- KSbSe$_2$ (#13): PBE calculated lowest direct band-gap energy E$_{dir}$ 1.280 eV
- AlIn$_3$N$_6$Sc$_2$ (#1), -0.75% biaxial strain in the (010) plane: LDA calculated lowest direct band-gap energy E$_{dir}$ 1.687 eV
- ordered Hf$_{0.4}$Zr$_{0.6}$O$_2$ (#12), +4.5% shear strain between [001] and [010]: revTPSS calculated lowest direct band-gap energy E$_{dir}$ 3.663 eV
- BaPbS$_4$Sn$_2$ (#12), +1.5% biaxial strain in the (010) plane: PBEsol calculated lowest direct band-gap energy E$_{dir}$ 0.966 eV
- ordered Zr$_{0.25}$Ti$_{0.75}$O$_2$ (#115), -0.75% uniaxial strain along [110]: GFN1-xTB (tight binding) calculated lowest direct band-gap energy E$_{dir}$ 1.663 eV
- MgTe (#225), +1% uniaxial strain along [111]: GW (G0W0 from PBEsol) calculated lowest direct band-gap energy E$_{dir}$ 3.127 eV; vs experiment: unstrained MgTe (F-43m): band gap = 3.5 eV (quoted in the Experimental column of Table 1)
- CdO$_2$Sn (#39), on the lattice of SnGeO2: GLLB-SC calculated lowest direct band-gap energy E$_{dir}$ 2.584 eV
- H$_6$Mg$_2$Os (#225), +1% biaxial strain in the (111) plane: r2SCAN calculated lowest direct band-gap energy E$_{dir}$ 3.755 eV
- ordered Al$_{0.25}$Ga$_{0.75}$P (#215), -2.4% biaxial strain in the (001) plane: HSE06@PBE calculated lowest direct band-gap energy E$_{dir}$ 2.057 eV
- AgCl$_3$Li$_2$ (#71), +2.4% biaxial strain in the (100) plane, other dimensions held: HSE06 calculated lowest direct band-gap energy E$_{dir}$ 5.083 eV
- Hf$_2$O$_6$Sn (#164): rSCAN calculated lowest direct band-gap energy E$_{dir}$ 3.695 eV
- α-SeSn (#62): LDA calculated lowest direct band-gap energy E$_{dir}$ 0.625 eV; vs experiment: smallest direct gap = 1.05 eV (orthorhombic layered Pmcn, 300 K, polarised white-light reflection/transmission)
- SnZnSe2 (P-6m2): r2SCANh calculated lowest direct band-gap energy E$_{dir}$ 1.180 eV
- AlGa$_2$P$_3$ (#156), +1% biaxial strain in the (0001) plane: GW (G0W0 from LDA) calculated lowest direct band-gap energy E$_{dir}$ 2.440 eV
- HfN$_4$Si$_2$ (#6), on the lattice of GeSi2N4: PBE calculated lowest direct band-gap energy E$_{dir}$ 2.084 eV
- Sn4S5Se3, sheet, -0.5% uniaxial strain in its plane, at right angles to a shortest lattice vector: LDA calculated lowest direct band-gap energy E$_{dir}$ 0.883 eV
- zincblende AlP (#216), +0.75% uniaxial strain along [001]: GW (G0W0 from PBE) calculated lowest direct band-gap energy E$_{dir}$ 4.288 eV; vs experiment: unstrained AlP (F-43m): smallest direct gap = 3.62 eV (experimental value from Madelung's handbook)
- ordered Hf$_{0.5}$Zr$_{0.5}$O$_2$ (#4): GLLB-SC calculated lowest direct band-gap energy E$_{dir}$ 6.794 eV
- GeSb$_2$Sc$_2$Te$_7$ (#164): HSE06 (remark: doubtful: the gap is so narrow that the bands may be crossed or inverted) calculated lowest direct band-gap energy E$_{dir}$ 0.797 eV
- MgO$_6$Si$_2$Zn (#146): HSE06 calculated lowest direct band-gap energy E$_{dir}$ 7.075 eV
- GeS$_5$Se$_3$Sn$_3$ (#6), +1.6% biaxial strain in the (001) plane: r2SCAN calculated lowest direct band-gap energy E$_{dir}$ 0.728 eV
- S$_4$SnZr, 2D sheet, +2% uniaxial strain in its plane, at right angles to a shortest lattice vector: GLLB-SC calculated lowest direct band-gap energy E$_{dir}$ 1.732 eV
- WZ AlAs: LDA calculated lowest direct band-gap energy E$_{dir}$ 1.724 eV; vs experiment: AlAs (zinc blende, F-43m): smallest direct gap = 3.03 eV (300 K)
- GeSi$_5$ (#119), -1.5% biaxial strain in the (001) plane: GFN1-xTB (tight binding) calculated lowest direct band-gap energy E$_{dir}$ 0.537 eV
- InGaAlP3 (P3m1): r2SCAN calculated lowest direct band-gap energy E$_{dir}$ 1.508 eV
- AlGa2N3 (P3m1): LDA calculated lowest direct band-gap energy E$_{dir}$ 2.466 eV; vs experiment: AlGa2N3 (alloy, P63mc): band gap = 4.09 eV (film, photoluminescence peak)
- HfO$_6$SnSr$_2$ (#225): GW (G0W0 from PBE) calculated lowest direct band-gap energy E$_{dir}$ 5.331 eV
- Pb$_3$S$_5$SeSn$_3$ (#8), -1.5% biaxial strain in the (001) plane: PBE0 calculated lowest direct band-gap energy E$_{dir}$ 0.556 eV
- Hf$_8$O$_{13}$ (#148): PBE calculated lowest direct band-gap energy E$_{dir}$ 0.956 eV
- N$_8$Si$_3$Zr$_3$ (#146), -3% biaxial strain in the (0001) plane: TPSS calculated lowest direct band-gap energy E$_{dir}$ 2.740 eV
- AlGaInN$_3$ (#156): r2SCAN calculated lowest direct band-gap energy E$_{dir}$ 2.542 eV
- ordered Sn$_{0.5}$Si$_{0.5}$C (#186), -2.4% biaxial strain in the (0001) plane, other dimensions held: WC calculated lowest direct band-gap energy E$_{dir}$ 2.044 eV